First-principles data

Formula & Symmetry & System & Functional & Remark & Result & measured \\
\hline
Ta2IrAl3 & P63/mmc & - & rev-vdW-DF2 & - & average volume per atom 15.3 Å³ per atom & - \\
monoclinic Cs1 H4 P2 Rb1 & No. 6 & - & r2SCAN+rVV10 & - & effective mass of electrons 0.68 m_0 & - \\
monoclinic Bi1 Sb1 Se5 Sn2 & No. 8 & - & DFT (r2SCAN) & - & theoretical electronic band gap 0.00 eV & - \\
Fe3PdB2 & Fmm2 & - & hybrid DFT (HSE06) & - & magnetic moment per atom 1.39 μ_B/atom & - \\
trigonal Bi1 Se3 Si1 & No. 162 & - & PET-OMAD-S+D3(BJ) (machine-learned potential) & - & compression modulus 34 GPa & - \\
ε-InSe & P-6m2 & - & r2SCANh & - & theoretical electronic band gap 1.29 eV & band gap 1.31 eV (4 K, near-band-edge photoluminescence peak) \\
trigonal O1 Zn1 & No. 156 & - & hybrid DFT (HSE06) & without LO-TO splitting & top zone-centre optical mode 571 cm⁻¹ & O1 Zn1 (P63mc): highest zone-centre phonon 552 cm⁻¹ (the silent B1 mode, at 10 K, by inelastic neutron scattering, on a single crystal) \\
tetragonal Ag1 Pt1 & No. 129 & SL with (m, n) = (2, 2) & hybrid DFT (HSE06) & - & near-Fermi-level density of states (DOS, window half-width ≈ 0.4 eV) 0.512 states/eV per atom & - \\
triclinic Al1 In4 P4 Sb1 & No. 1 & - & DFT (r2SCAN) & - & average volume per atom 26.2 Å³ per atom & - \\
Li3CuAg2At6 & P31m & - & hybrid DFT (HSE06) & - & formation energy from the elements -0.98 eV per atom & - \\
KIBr2 & R-3m & - & DFT-LDA & - & lowest optical-branch frequency at the BZ center (negative for an imaginary mode) 63.73 cm⁻¹ & - \\
hexagonal Ga3 Pt2 Sr1 & No. 191 & - & DFT (r2SCAN) & - & average volume per atom 18.8 Å³ per atom & - \\